Computed values

formula; space group; case; measured; method; remark; result
RuCuAl2; Cmme; +2.4% uniaxial strain along [100]; -; r2SCAN meta-GGA; -; "unit cell dimension a 5.191 Å; length of lattice vector b 8.085 Å; c-axis length 5.094 Å; ρ 6.791 g/cm^3; mean nearest-neighbour (NN) spacing 2.542 Å; minimum first-shell distance around Cu 2.547 Å"
Cs (cesium); Im-3m; -3% biaxial strain in the (111) plane; -; r2SCAN meta-GGA; -; "electronic density of states near the Fermi level (within about 0.2 eV) 1.188 states/eV per atom; ⟨vF⟩ 5.689 10⁵ m/s"
FePd; R-3m; -2% biaxial strain in the (10-10) plane; unstrained FePd (disordered fcc, Fm-3m): saturation moment per atom = 1.5 μB (298 K, atomically disordered); WC; -; net spin moment 1.61 Bohr magnetons per atom
BiCd2Br; R-3m; at 2 GPa; -; r2SCAN meta-GGA; -; "electronic density of states near the Fermi level (within about 0.2 eV) 0.266 states/eV per atom; ⟨vF⟩ 7.663 10⁵ m/s"
MoN (molybdenum mononitride); P6_3/mmc; -0.8% uniaxial strain along [0001]; unstrained MoN (hexagonal): density = 9.2 g/cm³ (298 K); DFT (PBEsol); -; "unit cell dimension a 2.838 Å; c-axis length 11.22 Å; ρ 9.329 g/cm^3; mean nearest-neighbour (NN) spacing 2.143 Å; minimum first-shell distance around Mo 2.128 Å; distance from Mo to its farthest first-shell neighbor 2.187 Å"
NiNa2O2; Immm; +1% uniaxial strain along [100]; -; DFT (PBEsol); without LO-TO splitting; highest Γ-point phonon frequency 593 1/cm
CaF2-type nickel disilicide; -; -0.75% biaxial strain in the (001) plane; unstrained NiSi2 (Fm-3m): volume = 13.17 Å³/atom (diffraction); DFT (PBE); -; cell volume per atom 13.4 Å3/atom
ZnCuO2; P4/nmm; -; -; MACE-MPA-0 (machine-learned potential); -; cell volume per atom 13.0 Å3/atom
Ni2PtGeSi2; Pm; on the lattice of CoNi2GeSi2; -; DFT (PBEsol); -; electronic density of states near the Fermi level (within about 0.4 eV) 0.258 states/eV per atom
Ni4Co2PtMn; Pmm2; -; -; PET-OMat-S (machine-learned potential); -; bulk modulus K 170 GPa
HgMg3S2Se2; Cm; -; -; PET-OMat-S (machine-learned potential); -; frequency of the lowest Γ-point optical mode (negative values denote imaginary frequencies) 31.20 1/cm
SrCO3 (strontium carbonate); Pnma; -; -; DFT (PBE); -; theoretical energy gap 4.64 eV
monteponite (cadmium(II) oxide); -; -; volume = 12.95 Å³/atom (diffraction); PET-MAD-S 1.6 (machine-learned potential); -; cell volume per atom 13.0 Å3/atom
RuIrO4; Cmmm; -; -; MS2; -; electronic density of states near the Fermi level (within about 0.2 eV) 0.437 states/eV per atom
AlBiLa2O6; P4/mmm; -; -; DFT (PBEsol); doubtful; electronic density of states near the Fermi level (within about 0.2 eV) 0.335 states/eV per atom
CoBr2 (cobalt dibromide); -; freestanding sheet; -; rSCAN; -; net spin moment 1.00 Bohr magnetons per atom
AgLi4I5; I4/mmm; -; -; PET-MAD-S 1.6 (machine-learned potential); without LO-TO splitting; highest Γ-point phonon frequency 244 1/cm
GeSi2N4; P2_1/m; +1% biaxial strain in the (001) plane; -; DFT (PBE); -; cell volume per atom 11.4 Å3/atom
ZnHgSe2; P3m1; +0.5% biaxial strain in the (0001) plane; -; Stillinger-Weber (force field); -; cell volume per atom 25.4 Å3/atom
Al2PdLi; Fm-3m; -; -; DFT (PBE); -; "electronic density of states near the Fermi level (within about 0.2 eV) 0.224 states/eV per atom; ⟨vF⟩ 10.86 10⁵ m/s"
Fe2LuO4; C2/m; +2% biaxial strain in the (001) plane; Fe2LuO4 (C2/m): a = 5.956, b = 3.437, c = 8.643 Å (synchrotron X-ray and neutron powder diffraction, on the paper's own axes); DFT (PBE); -; "unit cell dimension a 5.985 Å; length of lattice vector b 3.502 Å; c-axis length 8.531 Å; ρ 6.731 g/cm^3; mean nearest-neighbour (NN) spacing 2.010 Å; minimum first-shell distance around Fe 1.970 Å"
NbAsP; Cm; -; -; MS2; doubtful: it includes the strain energy of another functional's geometry; formation enthalpy -0.64 eV/atom
Fe3MgK4F12; Cmmm; -; -; PBE+U; -; max. atomic spin moment ms 3.790 Bohr magnetons
Sb4S2TeSeI4; Pm; +1.2% shear strain between [010] and [100]; -; DFT (PBEsol); -; theoretical energy gap 1.05 eV